When Cu2HgSiTe4 (P-42m) is calculated with r²SCAN+rVV10, the density is 6.50 g/cm³, the energy above competing phases is 40 meV/atom, the cohesive energy is 3.07 eV/atom and the states at Fermi level is 0.05 per eV per atom. Measurements on Cu2HgSiTe4 (tetragonal, I-42m) find a density of 6.5416 g/cm³ (calculated from X-ray cell).
We ran r²SCAN, against HSE06's band edges on a vacancy on the O sublattice in Lu3O7Ta (C2221) and found that its defect's donor level, below the conduction-band bottom is 1.37 eV and its defect's deepest level, from the nearer band edge is 1.37 eV.
We ran r²SCAN on InLi5Sn (R3m) and found that its density is 3.49 g/cm³, its energy above competing phases is 4 meV/atom, its cohesive energy is 2.33 eV/atom and its states at Fermi level is 0.22 per eV per atom.
We ran r²SCAN on LiN2V (Pna21) and found that its energy of the cheapest swap of two unlike atoms is 2.29 eV.
We ran the study of a defect (r²SCAN, against HSE06's band edges) on interstitial Al in Ag2CdSiS4 (Pmn21) and found that its defect's formation energy in mid-gap, under the growth that favours it is 3.79 eV and its interstitial's formation energy in mid-gap, from its element is 1.47 eV.
When gold(I) cyanide (P6mm) is calculated with r²SCAN+rVV10, the bulk modulus is 64 GPa.
We ran r²SCAN on Pt2S2Sc7(013) surface (Imm2) and found that its surface energy is 1.1 J/m2.
When AlAsSZn (R3m) is calculated with r²SCAN+rVV10, the magnetic moment is 0.0 μB/atom.
When Ag2S3Si (Cmc21) is calculated with r²SCAN+rVV10, the mean surface energy of the equilibrium shape is 0.422 J/m², the share of the equilibrium shape on its main form of face is 40 % and the flatness of the equilibrium shape is 1.56.
When bismuth monotelluride (P-3m1) is calculated with LDA, the density is 8.53 g/cm³, the energy above competing phases is 0 meV/atom and the states at Fermi level is 0.02 per eV per atom. Measurements on it find a density of 8.23 g/cm³ (tsumoite, calculated from X-ray cell).
We ran r²SCAN on Hf6NZn6 (Fd-3m) and found that its shear modulus is 69 GPa and its Young's modulus is 175 GPa.
When Zr4GaC3 (P63/mmc) is calculated with GGA-PBEsol, the density is 6.65 g/cm³, the energy above competing phases is -1 meV/atom and the states at Fermi level is 0.20 per eV per atom.
We ran r²SCAN on Ge10Sc11(211) surface (I4/mmm) and found that its surface energy is 1.4 J/m2.
We ran r²SCAN on Er2Hf2O7 (Fd-3m) and found that its volume is 13 Å³/atom.
We ran r²SCAN on GeIrTi (Pnma) and found that its elongation of the equilibrium shape is 1.03, its flatness of the equilibrium shape is 1.1, its share of the equilibrium shape on its main form of face is 38.8 %, its mean surface energy of the equilibrium shape is 1.71 J/m², its formation energy of a 5 nm particle is -0.569 eV per atom and its sphericity of the equilibrium shape is 0.94.
When Fe3ZnSb8 (P2/m) is calculated with r²SCAN, the density is 7.61 g/cm³, the energy above competing phases is 114 meV/atom, the cohesive energy is 2.90 eV/atom and the states at Fermi level is 0.33 per eV per atom.
We ran r²SCAN+rVV10 on Bi3Se4 (R-3m) and found that its magnetic moment is 0.0 μB/atom.
When BaCa7O40Sn16 (Cm) (without spin polarization) is calculated with HSE, the formation energy is -2.0 eV/atom.
We ran r²SCAN on a neutral vacancy on the O sublattice in Ag3NaO2 (Ibam) (at the O-rich extreme) and found that its formation energy is 2.1 eV.
We ran r²SCAN+rVV10 on Y2SiTe (R-3m) and found that its elongation of the equilibrium shape is 1, its flatness of the equilibrium shape is 1.01, its share of the equilibrium shape on its main form of face is 95 %, its mean surface energy of the equilibrium shape is 0.83 J/m², its formation energy of a 5 nm particle is -1.102 eV per atom and its sphericity of the equilibrium shape is 0.821.
When orthorhombic strontium plumbate (Pnma) is calculated with GGA-PBEsol, the volume is 15 Å³/atom. When it is measured, the volume is 14.54 Å³/atom (diffraction).
When InO4W (P-1) is calculated with r²SCAN, the magnetic moment is 0.0 μB/atom.
When a neutral N vacancy in Ti2CuN (Cmcm) (N-rich) is calculated with r²SCAN, the formation energy is 4.4 eV.
When CuMnZr4(100) surface (I422) is calculated with r²SCAN, the surface energy is 1.8 J/m2.
When Ga2MgN4Si (I-42m) is calculated with derived from HSE06, and from the study of self-trapping (r²SCAN, with the carrier's self-interaction removed), with any spin-orbit correction, the computed band gap, with any spin-orbit shift, less the depth of the self-trapped hole's level is 3.49 eV.
We ran HSE on CaF8HfLi2 (I-4) and found that its computed least direct gap is 9.52 eV.
When Na2ZrN2 (P-3m1) is calculated with vdW-DF3-opt2, the density is 3.24 g/cm³, the energy above competing phases is 136 meV/atom and the states at Fermi level is 0.23 per eV per atom.
We ran r²SCAN+rVV10 on SbSc3Te2 (Cmcm) and found that its volume is 26 Å³/atom.
When AlCdSbTe (Pmn21) is calculated with r²SCAN, the density is 5.05 g/cm³, the energy above competing phases is 8 meV/atom and the cohesive energy is 2.78 eV/atom.
We ran r²SCAN on TlScF6 (R-3) and found that its electronic permittivity by r2SCAN is 2.54.
We ran r²SCAN on N3Sc2Ti (Immm) (remark: 100% if the elements aren't told apart) and found that its share of the equilibrium shape on its main form of face is 66 %.
We ran a hydrogen-like model (on r²SCAN+rVV10's band mass) on interstitial Na in As2Te2S (R-3m) (remark: a hydrogen-like estimate) and found that its defect's donor level, below the conduction-band bottom is 0.00 eV and its defect's deepest level, from the nearer band edge is 0.00 eV.